Compound	Space group	System	Method	Cell volume per atom [Å³ per atom]	experiment
Nb6Ta	No. 139	-	PET-MAD-S 1.6 (machine-learned potential)	18.2	-
InCo4Pt	No. 187	-	DFT (PBEsol)	12.9	-
GaCo2Nb2Sb	No. 122	-	hybrid DFT (HSE06)	16.0	-
NiGe2	No. 64	+1% biaxial strain in the (010) plane	DFT (r2SCAN)	15.0	-
PtFe3	No. 223	spins parallel	DFT (PBEsol)	12.6	PtFe3 (Pm-3m): volume = 14.49 Å³/atom (diffraction)
ordered Mo0.5W0.5O3	No. 99	-	PET-MAD-S 1.6 (machine-learned potential)	14.1	-
hexagonal Sb2Te	No. 164	+3% uniaxial strain along [11-20]	HSE06+D3(BJ)	29.8	-
C6H6N4O2	P-1	+3% biaxial strain in the (001) plane	HSE06+D3	9.5	unstrained C6H6N4O2 (P-1): volume = 9.31 Å³/atom (153 K, diffraction)